DFT results

Ba2Ti5HO9 in P4/mmm
functional: DFT (r2SCAN)
formation enthalpy: -3.00 eV per atom

rubidium fluoride in P63/mmc
functional: r²SCAN+rVV10
formation enthalpy: -2.91 eV per atom
experiment: RbF (Fm-3m): formation enthalpy -558 kJ/mol (298 K, thermochemical tables)

Cs3TlNi2Te4 in Cmcm
functional: DFT (r2SCAN)
formation enthalpy: -0.69 eV per atom

Hf4TaC4N in C2/m
functional: DFT (r2SCAN)
formation enthalpy: -1.23 eV per atom

In3Se4S in Cm
functional: r²SCAN+rVV10
formation enthalpy: -0.57 eV per atom

Zr5In4 in I4/mmm
functional: DFT (PBEsol)
formation enthalpy: -0.29 eV per atom

LaCo3Ga4 in P4/mmm
functional: DFT (r2SCAN)
formation enthalpy: -0.21 eV per atom

BaSrMgWO6 in F-43m
functional: DFT (r2SCAN)
formation enthalpy: -3.02 eV per atom

Pb3Th2Zr4N4 in P63/mmc, non-spin-polarized
functional: DFT (r2SCAN)
formation enthalpy: -1.17 eV per atom

tin telluride in Pnma
functional: r²SCAN+rVV10
formation enthalpy: -0.27 eV per atom
experiment: SnTe (cubic, Fm-3m): formation enthalpy -61 kJ/mol, or -0.316 eV/atom

Cd5(SH)2S3Br2 in P21/m
functional: HSE06+D3
formation enthalpy: -0.65 eV per atom

Ca7ZnO8 in P4/mmm
functional: HSEsol
formation enthalpy: -2.87 eV per atom

sulfur hexafluoride in P-3m1
functional: r²SCAN+rVV10
formation enthalpy: -1.96 eV per atom

Sr16CrTe15O64 in P2
functional: DFT (r2SCAN)
formation enthalpy: -2.01 eV per atom

NaLiHfZr3N6 in P3112
functional: DFT (PBEsol)
formation enthalpy: -1.51 eV per atom

W10Ga2C9 in P-6m2
functional: DFT (r2SCAN)
formation enthalpy: -0.13 eV per atom

Ca2C3H3IBr3 in P-3
functional: DFT (r2SCAN)
formation enthalpy: -1.15 eV per atom

TmCu3I3Cl3 in C2/m
functional: DFT (r2SCAN)
formation enthalpy: -1.17 eV per atom

ScRh3Sn2 in P6mm
functional: DFT (r2SCAN)
formation enthalpy: -0.63 eV per atom

ZrPdCuAu in Pmn21
functional: DFT (r2SCAN)
formation enthalpy: -0.54 eV per atom

Nd2YMgO5Cl in P21/c
functional: r²SCAN+rVV10
formation enthalpy: -3.48 eV per atom

Er2OS2 in P21/c
functional: DFT (r2SCAN)
formation enthalpy: -2.98 eV per atom

TlAsO2 in Pbcm
functional: r²SCAN+rVV10
formation enthalpy: -1.15 eV per atom

Ba5In4Se3 in I4/mmm
functional: DFT (r2SCAN)
formation enthalpy: -1.47 eV per atom

Sc5RhPd3Cu in P4/nmm
functional: DFT (r2SCAN)
formation enthalpy: -0.78 eV per atom

V4Mn3Cu in Pmma
functional: DFT (r2SCAN)
formation enthalpy: -0.15 eV per atom

half-Heusler MnNiSb in F-43m
functional: DFT (r2SCAN)
formation enthalpy: -0.38 eV per atom

Ba3BiI3 in I4132
functional: r²SCAN+rVV10
formation enthalpy: -1.78 eV per atom

PbLa7GaAl7O24 in P1
functional: r²SCANh
formation enthalpy: -3.36 eV per atom

NaCaAlTeO6 in P312
functional: r²SCAN+rVV10
formation enthalpy: -2.33 eV per atom

Ta2NbO7F in Cm
functional: DFT (r2SCAN)
formation enthalpy: -3.04 eV per atom

MoCoIr2 in Cmcm
functional: DFT (r2SCAN)
formation enthalpy: -0.24 eV per atom